Computed values

r2SCAN predicts that Ba$_{2}$AlTaO$_{6}$ (space group Fm-3m) (temperature: 300) has a LTC in the direction of easiest heat flow at 300 K from the phonon Boltzmann equation at the r2SCAN level of 8.93 W/m-K, an average lattice thermal conductivity κ$_{L}$ at 300 K without isotope scattering (Boltzmann transport equation, r2SCAN) of 8.97 W/m-K, a four-phonon contribution to the total scattering rate of heat-carrying phonons at 300 K (BTE, r2SCAN) of 4.0 %, a thermal-conductivity-weighted median phonon mean free path at 300 K from r2SCAN BTE calculations of 55.4 nm, a lattice thermal conductivity κ$_{a}$ at 300 K from r2SCAN BTE calculations of 8.93 W/m-K and a lattice contribution to the thermal conductivity along b at 300 K (Boltzmann transport, r2SCAN meta-GGA) of 8.93 W/m-K.
r2SCAN gives Fe3Co2Ga3 (space group Cmmm) a highest magnetic moment on any atom of 2.88 μ_B, a spontaneous magnetization of 1.11 T, an absolute DOS spin polarization at E$_{F}$ of 35 % and an energy advantage of parallel spin alignment over the best alternative arrangement of 20 meV per magnetic atom.
derived from displacements and Berry phases for the dielectric response (r2SCAN) predicts that Gd$_{5}$Sc$_{3}$O$_{12}$ (space group P1) has an average polar-mode frequency ⟨ω⟩ of 296 1/cm.
r2SCAN gives AcGaN$_{2}$ (space group P2$_{1}$/c) a computed bandgap energy of 2.45 eV.
r2SCAN predicts that Li$_{2}$BeTe$_{2}$ (space group I-42d) has a computed bandgap energy of 2.57 eV.
r2SCAN+rVV10, from the optical spectrum predicts that Pt$_{3}$S$_{2}$ (space group Cmmm) has a Drude plasma energy ħω_p of 4.43 eV.
r2SCAN+rVV10 predicts that Ir$_{2}$Te$_{5}$ (space group Pbcn) has an average volume per atom of 24.1 Å3/atom.
r2SCAN gives Be$_{2}$Al (space group Fd-3m) (spin-orbit: if heavy) a logarithmic average phonon frequency ω$_{log}$ of 37.7 meV, a r2SCAN London penetration depth λ$_{L}$ in the clean limit, including any SOC correction of 30 nm, a ξ$_{clean}$ (r²SCAN, incl. spin-orbit coupling correction, if any) of 125 nm, a relative spread of the superconducting gap over the Fermi surface (r2SCAN, with any SOC correction) of 13 % and a λ⟨ω²⟩ (r2SCAN, with any SOC correction) of 1221 meV².
HSE06 gives Li$_{3}$Ba$_{2}$NbP$_{4}$ (space group P-3m1) a formation energy per atom of -0.95 eV per atom.
first-order quasi-harmonic phonons in HSE06 (with r2SCAN's k-mesh correction) gives Be$_{2}$SiO$_{4}$ (space group R-3) a HSE06 equilibrium volume at 300 K with phonon contributions of 8.88 Å3/atom and an absolute ratio of negative- to positive-Grüneisen mode contributions to thermal expansion at 300 K (HSE06) of 4 %. In experiments on it, the volume is 8.82 Å³/atom (diffraction).
r2SCAN predicts that CsBa$_{2}$Pd$_{2}$Si$_{15}$ (space group I-4m2) has a theoretical density of 4.03 g/cm³, a ΔE vs. competing phases of 74 meV atom⁻¹, a cohesion energy of 4.36 eV per atom and a N(E$_{F}$) of 0.35 per eV per atom.
r2SCAN+U gives Cu$_{2}$MgO$_{4}$ (space group I4$_{1}$/a) a magnetization M of 0.00 μB per atom.